Computed values

GGA-PBE predicts that RuCoNi (#11) (+1.5% biaxial strain in (100), no Poisson relaxation) has a net magnetization of 0.55 Bohr magnetons per atom.
rev-vdW-DF2 gives CuMnSb (I-4m2) (-1% biaxial strain in the (100) plane) a net magnetization of 0.00 Bohr magnetons per atom.
PBE+D3(BJ) predicts that CrBr2 (#2) (+1% biaxial strain in (001), no Poisson relaxation) has a net magnetization of 0.00 Bohr magnetons per atom.
PBE+U predicts that Co3AsO4F3 (#146) has a net magnetization of 0.00 Bohr magnetons per atom.
r2SCAN meta-GGA gives CuCrV3O10 (#12) a net magnetization of 0.13 Bohr magnetons per atom.
GGA-PBEsol predicts that Rb2VPAs (#71) (under an applied pressure of 4.5 GPa) has a net magnetization of 0.40 Bohr magnetons per atom.
r2SCAN meta-GGA predicts that Ba3TaTi2O9 (P4/mmm) has a net magnetization of 0.05 Bohr magnetons per atom.
GGA-PBE gives Sc2AlRuO6 (#146) a net magnetization of 0.10 Bohr magnetons per atom.
GGA-PBEsol predicts that IrCo2 (#164) (-2.4% [0001] uniaxial strain) (remark: not the ground state) has a net magnetization of 1.08 Bohr magnetons per atom.
In the lab, VPt3 (Pm-3m) shows a saturation moment per atom of 0.025 μB (4.2 K, high-field magnetization to 150 kOe). r2SCAN meta-GGA gives L12 VPt3 a net magnetization of 0.32 Bohr magnetons per atom.
PBE+U gives SrMn2V2O8 (#148) a net magnetization of 0.00 Bohr magnetons per atom.
GGA-PBEsol predicts that CoCu2Sn (#187) (remark: not the ground state) has a net magnetization of 0.34 Bohr magnetons per atom.
r2SCAN meta-GGA predicts that CsBaVO3 (Cmce) has a net magnetization of 0.00 Bohr magnetons per atom.
GGA-PBE predicts that MnZnTiO4 (#74) (+1.5% [001] uniaxial strain, lateral dimensions fixed) has a net magnetization of 0.70 Bohr magnetons per atom.
Experiment gives CoFe (Pm-3m) a saturation moment per atom of 2.42 μB (ordered alloy). GGA-PBE predicts that CoFe (#227) (remark: doubtful) has a net magnetization of 1.80 Bohr magnetons per atom.
PBE+U predicts that MgV3Mn4O12 (#148) has a net magnetization of 1.05 Bohr magnetons per atom.